First-principles data

formula & space group & method & V/N [Å3/atom] & observed \\
\hline
strontium fluoride & #129 & PBE0 & 15.3 & SrF2 (Fm-3m): volume 16.26 Å³/atom (diffraction) \\
CaF$_6$Nb & #225 & r2SCAN & 19.0 & - \\
Be$_2$CaP$_2$ & #164 & HSEsol & 15.7 & - \\
LaSbSc & #139 & PBE & 28.8 & - \\
GdScSi$_2$ & #31 & PBE & 20.2 & - \\
AgAlS2 & P3m1 & HSE06 & 18.4 & volume 18.14 Å³/atom (diffraction) \\
Fe$_2$LiO$_8$Rb$_4$ & #31 & r2SCAN+U & 17.3 & - \\
Ac$_2$Ba$_3$Sb$_2$Se$_3$ & #160 & r2SCAN+rVV10 & 37.4 & - \\
CuNSSi & #29 & r2SCAN & 14.1 & - \\
Cd$_2$RbSb$_3$Zn$_2$ & #166 & r2SCAN+rVV10 & 29.7 & - \\
antimony trioxide & #11 & r2SCAN+rVV10 & 17.8 & Sb2O3 (Fd-3m): volume 17.17 Å³/atom (diffraction) \\
defect chalcopyrite mercury thiogallate & - & r2SCAN+rVV10 & 22.4 & volume 22.21 Å³/atom (diffraction) \\
rubidium tetrabromoaurate & #15 & r2SCAN+rVV10 & 32.6 & RbAuBr4 (P21/c): volume 33.87 Å³/atom (diffraction) \\
BiCaHSr & #129 & r2SCAN & 26.1 & - \\
zinc hydroxyfluoride & #156 & r2SCAN+rVV10 & 9.5 & Zn(OH)F (Pnma): volume 9.38 Å³/atom (diffraction) \\
B$_2$CrMo$_2$ & #127 & PBEsol & 10.3 & - \\